DFT results

Ba2GeSe2Te2 (P21/m), point defect I(Te) (site 2 of 2), 1 out of 8 | PBEsol | theoretical widest gap near the Fermi level 0.420 eV | theoretical gap between filled and empty levels 0.000 eV
BaPbZr2O6 (Amm2) | PBEsol | theoretical widest gap near the Fermi level 3.425 eV | theoretical gap between filled and empty levels 3.425 eV
CsCuO2 (Cmcm) | PBEsol | theoretical widest gap near the Fermi level 1.077 eV
Ge4TeSe3 (R3m) | PBE0@PBE | theoretical widest gap near the Fermi level 0.599 eV | theoretical gap between filled and empty levels 0.599 eV
PbSnF4 (C2221), Sb substituting for Sn, 1 in 4 | HSE06 | theoretical widest gap near the Fermi level 3.286 eV | theoretical gap between filled and empty levels 0.000 eV; vs experiment: undoped PbSnF4 (fluorite, Fm-3m): band gap 3.5 eV (quenched to room temperature)
ordered AlP0.5As0.5 (P-4m2) | PBE | theoretical widest gap near the Fermi level 1.484 eV | theoretical gap between filled and empty levels 1.484 eV
rock-salt silver(I) bromide, point defect S(Br), 1 out of 16 | r2SCAN | theoretical widest gap near the Fermi level 1.016 eV | theoretical gap between filled and empty levels 0.000 eV; vs experiment: undoped AgBr (Fm-3m): band gap 2.5 eV (powder, UV-vis diffuse reflectance)
monoclinic InGaO3, point defect Zn(Ga), doped with 12.5% zinc | r2SCAN0 | theoretical widest gap near the Fermi level 2.436 eV | theoretical gap between filled and empty levels 1.669 eV | net spin moment of the cell 1 μB | largest spin moment on one atom 0.604 μB; vs experiment: undoped InGaO3 (β-Ga2O3 type, C2/m): band gap 3.3 eV (approximate)